Within r2SCAN+rVV10 with HSE06 band edges, P42/mnm CoF2(100) on Fd-3m MgAl2O4(110) is found to have a valence band lineup (CoF2 measured from MgAl2O4) of -0.659 eV and a conduction band lineup (CoF2 measured from MgAl2O4) of -2.96 eV. a film of lanthanum oxybromide (001) (P4/nmm) on cuprous oxide (110) (Pn-3m) was studied in r2SCAN+rVV10, where its closest atomic contact across the interface equals 2.37 Å and its interfacial dipole equals -1.04 eV. lanthanum copper oxyselenide (LaCuOSe) (P4/nmm) was studied in r²SCAN, where its cell volume per atom equals 18 A^3/atom. In the lab, LaCuOSe (P4/nmm) shows a volume of 18.19 Å³/atom (diffraction). Fm-3m Rh(100) on Pnma Ba3GeO(010) was studied in r2SCAN+rVV10, where its closest atomic contact across the interface equals 2.14 Å and its interfacial dipole equals 2.77 eV. Within r2SCAN+rVV10, Pnma BaBr2(001) on P63/mmc WSe2(0001) is found to have an ideal work of separation of 0.272 J m-2, a closest atomic contact across the interface of 3.44 Å and an interfacial dipole of 0.247 eV. Within r2SCAN+rVV10 with HSE06 band edges, a lead zirconate (001) (Pbam)/Ga4GeO8 (001) (C2/m) heterostructure is found to have a valence band lineup (PbZrO3 measured from Ga4GeO8) of 0.797 eV and a conduction band lineup (PbZrO3 measured from Ga4GeO8) of 0.0830 eV. cadmium chloride/bismuth oxybromide bilayer was studied in r2SCAN+rVV10, where its interlayer binding energy equals 9.75 meV Å⁻², its interlayer distance equals 3.39 Å and its interfacial dipole equals -0.0463 eV. indium monotelluride (110) (Fm-3m) on top of Cu2SiSe3 (010) (Cc) was studied in r2SCAN+rVV10 with HSE06 band edges (remark: this method failed a lab check: a barrier's change between two metals on one substrate), where its electron Schottky barrier equals 0.879 eV and its hole Schottky barrier equals 0.534 eV. a zirconium germanate (103) (I41/a)/RuGa2 (111) (Fddd) heterostructure was studied in r2SCAN+rVV10 with HSE06 band edges, where its valence band lineup (ZrGeO4 measured from RuGa2) equals -3.67 eV and its conduction band lineup (ZrGeO4 measured from RuGa2) equals 1.56 eV. Within a learned potential, on a structure that it relaxed and DFT didn't, ScZr (P-6m2) (partner: sapphire(0001), face: (1 0 0)) is found to have an adhesion energy per unit area on α-Al2O3(0001) from a machine-learned interatomic potential (MLIP-optimized geometry, no DFT optimization) of 2.03 J m-2. copper (001) bonded to Sr-ended strontium hafnate (101) was studied in r2SCAN+rVV10 with HSE06 band edges, where its electron Schottky barrier equals 2.38 eV. a film of vanadium aluminum carbide (0001) (P63/mmc) on zirconia (001) (P42/nmc) was studied in r2SCAN+rVV10 (remark: this method failed a lab check: work of separation), where its ideal work of separation equals 2.77 J m-2. Within r2SCAN with hybrid band edges, amorphous Ge2Nb2O9 on 4H-SiC (remark: a learned potential made the glass; this method failed a lab check: barrier for electrons) is found to have an electron injection barrier of 0.0200 eV. Within r2SCAN+rVV10 with HSE06 band edges, an InGaSb2 (100) (P-4m2) [zincblende (110)]/tin selenide (010) (Cmcm) heterostructure is found to have a valence band lineup (InGaSb2 measured from SnSe) of 0.328 eV and a conduction band lineup (InGaSb2 measured from SnSe) of -0.0493 eV. a hafnium oxide (111) (P21/c)/xenon difluoride (101) (I4/mmm) heterostructure was studied in r2SCAN+rVV10 with HSE06 band edges, where its valence band lineup (HfO2 measured from XeF2) equals 1.22 eV and its conduction band lineup (HfO2 measured from XeF2) equals 3.00 eV. Within r2SCAN+rVV10 with HSE06 band edges, a strontium cyanamide (01-12) (R-3m)/silicon (110) (Fd-3m) heterostructure, fit 2 is found to have a valence band lineup (SrCN2 measured from Si) of -3.15 eV and a conduction band lineup (SrCN2 measured from Si) of 0.142 eV.